Q: What does PET-MAD-S 1.6 (machine-learned potential) give for tetragonal Ga6 In1 N8 Y1 [P-42m, #111]?
A: The elastic tensor component C44 is 105.1 GPa.

Q: What does PBEsol give for hexagonal ordered Na0.5Li0.5S [P63/mmc, #194]?
A: The enthalpy of formation is -0.91 eV per atom.

Task: estimate the PET-OMat-S (machine-learned potential) result for wurtzite InN [P63mc] (+1.2% biaxial strain in the (0001) plane) (remark: without LO-TO splitting).
Answer: highest-frequency Γ mode without LO–TO splitting 529 cm⁻¹
Experiment gives InN (F-43m) a highest zone-centre phonon of 457 cm⁻¹ (film, Raman scattering).

Q: What does PET-OMat-S (machine-learned potential) give for tetragonal ordered HfW0.5Mo0.5N2 [P4mm, #99]?
A: The elastic tensor component C44 is 75.47 GPa, the Hill-averaged Poisson ratio is 0.313, the polycrystalline longitudinal sound velocity is 5.865 km s⁻¹, the transverse sound velocity vt of the polycrystalline aggregate is 3.061 km s⁻¹ and the Debye characteristic temperature from elastic data is 459.6 K.

Task: estimate the r2SCAN result for rhombohedral C1 Ge1 Pb1 Sn1 [R3m, #160].
Answer: enthalpy of formation 0.76 eV per atom

Task: estimate the PBEsol result for a two-dimensional (2D) nanosheet of S2 Se4 Sn3 (+0.8% in-plane biaxial strain) (remark: doubtful).
Answer: electron affinity χ 5.18 eV

Task: estimate the PBE result for monoclinic Nb2 S8 Ti1 V1 [Cm, #8].
Answer: electronic density of states near the Fermi level (within about 0.4 eV) 0.456 states/eV per atom, spin polarisation in the vicinity of the Fermi level 18.92 % and maximum local spin moment 0.842 Bohr magnetons

Task: estimate the PBEsol result for triclinic Cu1 F12 Fe1 Pt2 [P-1, #2] (remark: doubtful).
Answer: smallest first-neighbour distance of copper 2.017 Å and longest Cu bond length in the first coordination shell 2.035 Å

Task: estimate the PBE result for trigonal B2 N1 Sb1 [P3m1, #156].
Answer: electronic density of states at the Fermi level N(EF) 0.230 states/eV per atom

Task: estimate the GFN1-xTB (tight binding) result for SiGe [Imm2].
Answer: lowest optical phonon frequency at Γ (imaginary shown as negative) 81.95 cm⁻¹

Task: estimate the PBEsol result for monoclinic Co1 Ni1 Pt2 Si4 [Pm, #6] (at the lattice parameters of CoPt2NiGe4).
Answer: electronic density of states near the Fermi level (within about 0.2 eV) 0.346 states/eV per atom

Q: What does PBEsol0 give for LaBiIn2O6 [P-3m1]?
A: The calculated energy gap is 3.20 eV.

Task: estimate the PBEsol result for a two-dimensional (2D) nanosheet of Hf1 S2.
Answer: me* 0.39 m₀

Q: What does GFN1-xTB (tight binding) give for trigonal C6 Ge1 Si5 [P3m1, #156] (at the lattice parameters of SnSi5C6)?
A: The elastic tensor component C33 is 412.0 GPa and the elastic tensor component C44 is 111.1 GPa.

Q: What does PBE+D3(BJ) give for beta-InSe (+1.5% equibiaxial strain in (0001), other strain components zero)?
A: The calculated energy gap is 0.15 eV.
Experiment gives unstrained InSe (P63/mmc) a band gap of 1.34 eV (single crystal, 17 K, optical absorption edge).

Q: What does LDA give for orthorhombic C2 Pb1 Si1 [Pmm2, #25] (under an applied pressure of 2 GPa)?
A: The electronic density of states near the Fermi level (within about 0.2 eV) is 0.314 states/eV per atom and the mean carrier speed at the Fermi energy is 7.941 10⁵ m/s.